Within WC, orthorhombic cesium gold mercury telluride CsAuHgTe2 (space group #67) (remark: doubtful: it includes the strain energy of another functional's geometry) is found to have a formation enthalpy of -0.4 eV/atom.
tetragonal ordered Sn0.5Ge0.25Si0.25 (space group #115) (at 2 GPa) was studied in PBEsol on HSE06 bands + spin-orbit coupling (remark: doubtful), where its direction-averaged μ_e at 300 K equals 12120 cm²/Vs and its basal-plane electron mobility at 300 K equals 11360 cm²/Vs.
tetragonal cadmium zinc tin antimonide CdZnSn2Sb4 (space group #82) was studied in r2SCAN, where its calculated band gap E_g equals 0.0 eV.
Within MACE-MPA-0 (machine-learned potential), Mo2Ni4Al3Ga3 (space group I4/mmm) is found to have a frequency of the lowest Γ-point optical mode (negative values denote imaginary frequencies) of -91.59 1/cm.
Within r²SCAN+SOC, AgCuCdPbSe4 (space group I-4) is found to have a calculated band gap E_g of 0.0 eV.
Within LDA, monoclinic NbTeSe4 (space group #15) is found to have a mean density of states in a window of roughly ±0.4 eV centred on E_F of 0.511 states/eV per atom.
rhombohedral rubidium niobium oxide RbNbO3 (space group #160) (on the lattice of KNbO3) was studied in DSH, where its calculated band gap E_g equals 4.6 eV.
Within r2SCAN, rhombohedral gold aluminum sulfide AuAlS2 (space group #166) is found to have a volume per atom of 19 Å^3/atom.
Within LAK, cubic intermetallic TiMnCoSn (space group #216) (+3% biaxial strain in the (001) plane, other dimensions held) is found to have a calculated minimum direct band gap of 0.560 eV.
Within PET-OMAD-S (machine-learned potential), Ag2CuSbTe4 (space group I-42m) (+2% uniaxial strain along [100], other dimensions held) (remark: without LO-TO splitting) is found to have a highest optical phonon frequency at Γ of 168 1/cm.
tetragonal tin sulfide Sn4S5 (space group #87) (+1.2% biaxial strain in the (110) plane) was studied in PET-OMAD-S (machine-learned potential), where its frequency of the lowest Γ-point optical mode (negative values denote imaginary frequencies) equals 58.18 1/cm.
Within HSE06, rhombohedral rubidium gold germanide RbAu3Ge (space group #160) is found to have a calculated band gap E_g of 0.3 eV.
hexagonal intermetallic CoGa2Al6 (space group #189) was studied in HSE06 (remark: doubtful: it includes the strain energy of another functional's geometry), where its formation enthalpy equals -0.1 eV/atom.
luzonite-type In0.25Ga0.75N was studied in PET-MAD-S 1.6+D3(BJ) (machine-learned potential), where its mixing energy relative to GaN and InN in the F-43m structure equals 44.76 meV per atom.
Experiment gives YS (Fm-3m) a shear modulus of 48.88 GPa (single crystal, isotropic average of ultrasonic single-crystal elastic constants), a Young's modulus of 125.5 GPa (single crystal, isotropic average of ultrasonic single-crystal elastic constants), a C11 of 250 GPa, a C12 of 20 GPa, a C44 of 30 GPa and a Poisson's ratio of 0.284 (single crystal, isotropic average of ultrasonic single-crystal elastic constants). Within PET-OMAD-S (machine-learned potential), rock-salt YS (space group Fm-3m) is found to have a G_Hill of 40.73 GPa, a VRH Young's modulus of 107.1 GPa, an elastic stiffness c11 of 244.8 GPa, an elastic stiffness c12 of 21.95 GPa, an elastic stiffness c44 of 17.50 GPa and a Voigt-Reuss-Hill Poisson ratio ν_VRH of 0.315.
cubic gallium niobium oxide GaNbO4 (space group #216) was studied in HSE06, where its frequency of the lowest Γ-point optical mode (negative values denote imaginary frequencies) equals 36.93 1/cm.
trigonal In4P2AsSb (space group #156) was studied in CHGNet 0.3.0 (machine-learned potential), where its volume per atom equals 29 Å^3/atom.
Within LDA, orthorhombic rubidium potassium fluoride RbK2F3 (space group #71) (remark: doubtful) is found to have a reciprocal of the direction-averaged inverse hole effective mass of 3.810 m_e.
tetragonal intermetallic Ir2MnAl (space group #123) was studied in RPA@PBEsol (remark: doubtful: it includes the strain energy of another functional's geometry), where its formation enthalpy equals -0.6 eV/atom.
Within PBEsol, monoclinic AuK4I2Cl (space group #10) is found to have an ε(0) of 6.
rhombohedral magnesium aluminum titanium oxide MgAl2TiO6 (space group #146) was studied in r2SCAN, where its reciprocal of the direction-averaged inverse hole effective mass equals 1.873 m_e.
Within PBEsol, trigonal calcium copper zinc phosphide Ca3Cu2Zn2P4 (space group #164) (-1.5% uniaxial strain along [0001]) (remark: without LO-TO splitting) is found to have a highest optical phonon frequency at Γ of 317 1/cm.
Within PBEsol, orthorhombic gold tin antimonide AuSnSb2 (space group #65) (at 2 GPa) is found to have a lattice parameter a of 5.838 Å, a unit-cell edge length b of 8.160 Å, a unit cell dimension c of 4.124 Å, a mass density of 9.453 g/cm^3, a mean nearest-neighbour distance of 2.794 Å and a minimum first-shell distance around Au of 2.752 Å.
In2NP (space group R3m) was studied in PBEsol (remark: without LO-TO splitting), where its highest optical phonon frequency at Γ equals 524 1/cm.
Within PBEsol, monoclinic Mn3MgSeTe3 (space group #5) is found to have a formation enthalpy of -0.2 eV/atom.
trigonal Al3GaN2Sb2 (space group #156) was studied in r2SCAN, where its calculated band gap E_g equals 0.0 eV.
Within PBEsol, CsHO (space group Cmc21) is found to have an ε(0) of 13.
Within PBEsol, rhombohedral ordered Ge2.5Si0.5N4 (space group #166) is found to have a reciprocal of the direction-averaged inverse hole effective mass of 0.758 m_e, a G_Hill of 178.7 GPa, a VRH Young's modulus of 431.0 GPa, an elastic stiffness c11 of 524.1 GPa and an elastic stiffness c12 of 127.2 GPa.
1T-ZrTe2 (space group #164) (+4.5% uniaxial strain along [1-100]) was studied in rVV10 (remark: without LO-TO splitting), where its highest optical phonon frequency at Γ equals 196 1/cm.
Within r2SCAN, orthorhombic AlGaAsSb (space group #25) (at 3 GPa) is found to have a lattice parameter a of 4.127 Å, a unit-cell edge length b of 4.126 Å, a unit cell dimension c of 5.832 Å, a mass density of 4.906 g/cm^3, a mean nearest-neighbour distance of 2.493 Å and a minimum first-shell distance around As of 2.458 Å.
cubic cesium potassium molybdenum bromide Cs2KMoBr6 (space group #225) was studied in r²SCAN+D3(BJ)-ATM, where its magnetization M equals 0.3 μB per atom.
Within PBEsol, rhombohedral magnesium beryllium zinc sulfide Mg2BeZnS4 (space group #160) is found to have a bulk modulus B_0 of 69 GPa.